{"formula": "ZnMnP2O7", "sg": "P21/c, no. 14", "xc": "r2SCAN+U", "stiffness matrix element C44 [GPa]": 48.5, "stiffness matrix element C55 [GPa]": 58.3, "stiffness matrix element C66 [GPa]": 50.0, "stiffness matrix element C15 [GPa]": -18.3, "stiffness matrix element C25 [GPa]": -22.7, "stiffness matrix element C35 [GPa]": 10.8}
{"formula": "C17H15NO5", "sg": "P-1", "xc": "r2SCAN+rVV10", "C 2p PDOS per atom integrated over occupied states": 2.7, "normalized first moment of the occupied C 2p projected density of states about the VBM [eV]": -5.30, "H 1s PDOS per atom integrated over occupied states": 0.7, "normalized first moment of the occupied H 1s projected density of states about the VBM [eV]": -5.91, "O 2p PDOS per atom integrated over occupied states": 4.3, "normalized first moment of the occupied O 2p projected density of states about the VBM [eV]": -4.36}
{"formula": "Tl3TeBr7", "sg": "Cm", "xc": "r2SCAN+rVV10", "average Bader volume of Tl [Å3]": 32.9, "average Bader volume of Te [Å3]": 19.8, "average Bader volume of Br [Å3]": 37.9}
{"formula": "NbAu8", "sg": "I4/mmm, no. 139", "xc": "r²SCAN", "magnetic moment [μ_B/atom]": 0.00}
{"formula": "Bi2Ti3(PO4)6", "sg": "R3", "xc": "r²SCAN", "calculated direct band gap [eV]": 3.00, "bandgap calculated with spin–orbit coupling (SOC) [eV]": 2.94}
{"formula": "Mn4Ta2O9", "sg": "P-3c1, no. 165", "xc": "r2SCAN+U", "shear modulus G [GPa]": 56.0, "Young's modulus (Y) [GPa]": 150, "Poisson's ratio (μ)": 0.34, "mass per unit volume [g cm⁻³]": 6.84, "inverse volume compressibility [GPa]": 158, "A^U": 0.36, "experiment": "density 6.81 g/cm³ (hexagonal, Mn4Nb2O9 type, X-ray density), bulk modulus 153.3 GPa (powder, high-pressure synchrotron XRD)"}
{"formula": "FrMnF4", "sg": "P4/n, no. 85", "xc": "r2SCAN+U", "Mn magnetic moment [μB]": 3.29}
{"formula": "CaPdPb", "sg": "Pnma, no. 62", "xc": "r²SCAN", "volume-specific absorption cross-section σ_abs/V of a small sphere in H₂O (400–700 nm) [μm²/μm³]": 23, "volume-specific absorption cross-section σ_abs/V of a small sphere in H₂O (700–1350 nm) [μm²/μm³]": 6.6}
{"formula": "K2Gd2Sb2Se9", "sg": "C2/m, no. 12", "xc": "r2SCAN+rVV10", "E_form [eV/atom]": -1.20}
{"formula": "Ca2Pd4GaAs3", "sg": "P-4m2, no. 115", "xc": "r²SCAN", "volume [Å^3/atom]": 18.8}
{"formula": "KTbMgBr6", "sg": "P-31c, no. 163", "xc": "r2SCAN+rVV10", "E_form [eV/atom]": -1.96}
{"formula": "YMgSn2", "sg": "I-42m, no. 121", "xc": "r²SCAN", "volume-specific absorption cross-section σ_abs/V of a small sphere in H₂O (400–700 nm) [μm²/μm³]": 10, "volume-specific absorption cross-section σ_abs/V of a small sphere in H₂O (700–1350 nm) [μm²/μm³]": 3.5}
{"formula": "InCm2SbO7", "sg": "Imma", "xc": "r²SCAN", "effective density of states for holes at T = 300 K [cm⁻³]": 2.8e+20, "ΔE to next VB (same spin) [eV]": 0.00, "ΔE to VB top of opposite spin [eV]": 0.02}
{"formula": "β-HgCrO4", "xc": "r2SCAN + SOC", "spin splitting ΔEVB [meV]": 0.00, "valence-band linear Rashba/Dresselhaus spin-splitting coefficient [eV Å]": 0.00, "spin-splitting energy ΔE (CB) [meV]": 0.00, "CB spin-splitting coefficient α [eV Å]": 0.00}
{"formula": "Zr2CuGe4", "sg": "Cmcm, no. 63", "xc": "r²SCAN", "CIE L*": 79, "CIE 1976 a* coordinate": 0.00, "b*": 4, "C* (CIELAB color)": 4}
{"formula": "HfTi2Nb2", "sg": "P21/m, no. 11", "xc": "r²SCAN", "ρλ along the worst axis [×10⁻¹⁶ Ω m²]": 24.6}
{"formula": "CaNi2Zn9", "sg": "P6/mmm", "xc": "r²SCAN", "width of the hyperbolic region [eV]": 0.00, "average interband contribution to Im(ε) in the 800–2500 nm range": 44}
{"formula": "MgPd3", "sg": "Pmmn", "xc": "r²SCAN", "volume-specific absorption cross-section σ_abs/V of a small sphere in H₂O (400–700 nm) [μm²/μm³]": 18, "volume-specific absorption cross-section σ_abs/V of a small sphere in H₂O (700–1350 nm) [μm²/μm³]": 5.3}
{"formula": "NaEuCl4", "sg": "P2/c, no. 13", "xc": "r2SCAN+rVV10 shifted to the HSE06 gap", "n at 589 nm along the indicatrix axis 29° from the crystallographic c axis": 1.98, "index of refraction at 29° to the a-axis for a wavelength of 589 nm": 2.46, "real part of the refractive index for E ∥ b at 589 nm": 2.52}
{"formula": "(NH4)2C4O4", "sg": "C2/m, no. 12", "xc": "HSE", "calculated band gap Eg [eV]": 4.37}
{"formula": "Zr2Rh5Pt", "sg": "Pbam", "xc": "r²SCAN", "average Bader volume of Zr [Å3]": 11.6, "average Bader volume of Rh [Å3]": 16.2, "average Bader volume of Pt [Å3]": 18.4}
{"formula": "Eu6PoO12", "sg": "R-3, no. 148", "xc": "r²SCAN", "modulus of the Eu atomic spin moment with SO coupling [μB]": 5.91, "net spin moment with SOC [μB per formula unit]": 35.84}
{"formula": "Sr2Ag3AlGe4", "sg": "P-4m2, no. 115", "xc": "r²SCAN", "average interband contribution to Im(ε) in the 800–2500 nm range": 18}
{"formula": "Na2Mo2O7", "sg": "Cmce", "xc": "r²SCAN", "hydrostatic pressure coefficient of the energy gap [meV/GPa]": 5.8, "calculated volumetric deformation potential of the energy gap [eV]": -0.27, "calculated change in the smallest direct energy gap per unit volumetric strain [eV]": -0.26, "inverse volume compressibility [GPa]": 46.5}
{"formula": "YSc3Rh4", "sg": "R-3m, no. 166", "xc": "r²SCAN", "volume-specific absorption cross-section σ_abs/V of a small sphere in H₂O (400–700 nm) [μm²/μm³]": 23, "volume-specific absorption cross-section σ_abs/V of a small sphere in H₂O (700–1350 nm) [μm²/μm³]": 6.1}
{"formula": "Mn2Ni5Ga", "sg": "I4/mmm, no. 139", "xc": "r²SCAN", "largest local spin moment inside an integration sphere [μB]": 3.55}
{"formula": "Lu2Cu2In", "sg": "P4/mbm, no. 127", "xc": "r²SCAN", "N_5d(EF) of Lu in states/(eV·Lu atom)": 1.01, "N_4f(EF) of Lu in states/(eV·Lu atom)": 0.003, "N_3d(EF) of Cu in states/(eV·Cu atom)": 0.090, "N_5s(EF) of In in states/(eV·In atom)": 0.019, "N_5p(EF) of In in states/(eV·In atom)": 0.43}
{"formula": "LaPuH5", "sg": "Cc, no. 9", "xc": "r²SCAN", "modulus of the Pu atomic spin moment with SO coupling [μB]": 4.24}
{"formula": "C7H8OS2", "sg": "Pca21, no. 29", "xc": "r2SCAN+rVV10", "E_above_hull [meV per atom]": 221, "E_coh per atom [eV/atom]": 4.60, "mass per unit volume [g cm⁻³]": 1.61}
{"formula": "Nd3Cu4Sn4", "sg": "Immm, no. 71", "case": "Sn-119 Moessbauer spectrometry", "xc": "r²SCAN", "average Mössbauer isomer shift (IS) referenced to CaSnO3 or SnO2 [mm/s]": 1.74}
{"formula": "CsNaAu", "sg": "I4/mmm, no. 139", "xc": "r²SCAN", "N_5d(EF) of Au in states/(eV·Au atom)": 0.015}
{"formula": "Hf4InSn", "sg": "Cmmm", "xc": "r²SCAN", "imaginary part of the dielectric constant due to interband transitions at 0.5 eV": 22, "imaginary part of the dielectric constant due to interband transitions at 0.75 eV": 21, "imaginary part of the dielectric constant due to interband transitions at 1 eV": 32, "imaginary part of the dielectric constant due to interband transitions at 1.25 eV": 31, "imaginary part of the dielectric constant due to interband transitions at 1.5 eV": 31, "imaginary part of the dielectric constant due to interband transitions at 2 eV": 26}